Computed values

Sn2NF4I [Pmmm]
functional: DFT (LDA)
cell volume per atom: 22.0 Å^3/atom

SnGeSeTe, two-dimensional structure, uniaxial ε = +2% along the shortest lattice translation
functional: rev-vdW-DF2
calculated band gap: 0.65 eV

HfC [#186], (0001)-plane biaxial strain: -1%
functional: PBE0@PBE
calculated band gap: 2.08 eV

CaCd₂PSb [#156]
functional: PET-MAD-S 1.6 (machine-learned potential)
C44: 24.27 GPa

Ti5C2N3 [C2/m]
functional: DFT (PBEsol)
ΔE_f: -1.54 eV per atom

TiTa2NbC4 [C2/m], +1% uniaxial strain along [100]
functional: DFT (r2SCAN)
cell volume per atom: 11.0 Å^3/atom

Pb₃C₂Ge [#8]
functional: DFT (PBEsol)
cell volume per atom: 22.1 Å^3/atom

Cs₂FI [#166]
functional: r2SCAN+D3(BJ)
calculated minimum direct energy gap: 4.135 eV

ZrRuC [#189], (112̄0)-plane biaxial strain: -2.4%
functional: DFT (PBE)
lattice parameter a: 6.252 Å
c-axis lattice parameter: 3.227 Å
density ρ: 9.110 g/cc
avg. NN distance r_NN: 2.339 Å
shortest C–X distance (X in the first shell): 2.179 Å
maximum distance from C to its first-shell neighbors: 2.554 Å

Cs₂PdF₆ [#225], same cell size and shape as Rb₂PdF₆
functional: DFT (r2SCAN)
remark: without LO-TO splitting
top zone-centre optical mode: 597 cm^-1

TaNb₂CN₂ [#12], P = 4 GPa
functional: DFT (PBE)
calculated band gap: 0.00 eV

HfZrTi₂O₈ [#47], (001)-plane biaxial strain: +1%
functional: PET-OMat-S (machine-learned potential)
strain energy: 3.885 meV/atom
mean in-plane normal stress in the tension-positive convention: 5.133 GPa

BaPbSn2O6 [P4/mmm]
functional: mBJ
remark: doubtful
hole effective mass (harmonic mean over directions): 1.605 m_0

Pb₃SSe₂ [#71]
functional: DFT (PBEsol)
polycrystalline shear modulus in the Voigt-Reuss-Hill approximation: 30.86 GPa
Hill-averaged Young's modulus: 78.14 GPa
ν (Hill average): 0.266
longitudinal wave velocity of the polycrystalline aggregate: 3.443 km s⁻¹
polycrystalline shear wave velocity: 1.944 km s⁻¹

zinc-blende SiGe, (110)-plane biaxial strain: +2.4%
functional: DFT (PBE)
remark: without LO-TO splitting
top zone-centre optical mode: 392 cm^-1
expt.: Si0.5Ge0.5 (diamond-type random alloy, Fd-3m): highest zone-centre phonon = 490 cm⁻¹ (film, 300 K, Raman scattering)

ZnGeN₂ [#187]
functional: PBE+D3(BJ)
ΔE_f: 0.69 eV per atom

Ca2TiGeN4 [I-4], -2% uniaxial strain along [100]
functional: DFT (PBEsol)
strain energy: 2.154 meV/atom
stress along the uniaxial loading direction (positive for tension): -2.694 GPa

Pt₂GeSi [#51], (001)-plane biaxial strain: +2%
functional: DFT (r2SCAN)
lattice parameter a: 5.049 Å
b-axis lattice constant: 5.055 Å
c-axis lattice parameter: 4.935 Å
density ρ: 12.94 g/cc
avg. NN distance r_NN: 2.447 Å
shortest Ge–X distance (X in the first shell): 2.446 Å

MgLaYO₄ [#107]
functional: DFT (PBEsol)
electron band mass: 0.53 m_0

MoPt2-type VNi₂, uniaxially strained by -1% along [010]
functional: MACE-MPA-0 (machine-learned potential)
cell volume per atom: 11.5 Å^3/atom
expt.: unstrained VNi2 (Immm): volume = 11.57 Å³/atom (diffraction)

AuNi₃Sn₄ [#51]
functional: PET-OMat-S (machine-learned potential)
ΔE_f: -0.22 eV per atom

Cd₂Sn₂S₃Se [#8], P = 4 GPa
functional: DFT (PBEsol)
maximum distance from Cd to its first-shell neighbors: 2.761 Å
volume strain ε_V: -5.404 %

LiGaSTe [#160]
functional: PET-MAD-S 1.6+D3(BJ) (machine-learned potential)
ΔE_f: -0.97 eV per atom

SnGe₃O₈ [#71], uniaxially strained by +1.6% along [010]
functional: DFT (PBEsol)
maximum distance from O to its first-shell neighbors: 2.036 Å
avg. transverse strain ε_T: -0.197 %